Simulation summary

1. NaBiO2 (P4mm): PBE formation enthalpy -1.2 eV atom⁻¹
2. ruthenium iron nitride (RuFe3N) (C2): PET-OMat-S (machine-learned potential) formation enthalpy 0.2 eV atom⁻¹
3. Mg-Zr-Bi compound MgZrBi2 (R-3m): MACE-MPA-0 (machine-learned potential) formation enthalpy -0.2 eV atom⁻¹
4. Sc2MnSiN4 (P-6m2): PBEsol formation enthalpy -0.9 eV atom⁻¹
5. AuAlSe2 (P-3m1): LAK formation enthalpy -0.3 eV atom⁻¹
6. calcium cadmium antimonide (CaCd2Sb2) (P-3m1): PET-OMat-S (machine-learned potential) formation enthalpy -0.5 eV atom⁻¹
7. NbTaC2 (P4/mmm): SCAN (remark: doubtful: it includes the strain energy of another functional's geometry) formation enthalpy -0.6 eV atom⁻¹
8. MoO3 (molybdenum trioxide) (Cmcm): LDA formation enthalpy -2.3 eV atom⁻¹; vs experimental value: MoO3 (Pnma): formation enthalpy -745.3 kJ/mol (298 K, Kubaschewski thermochemical tables)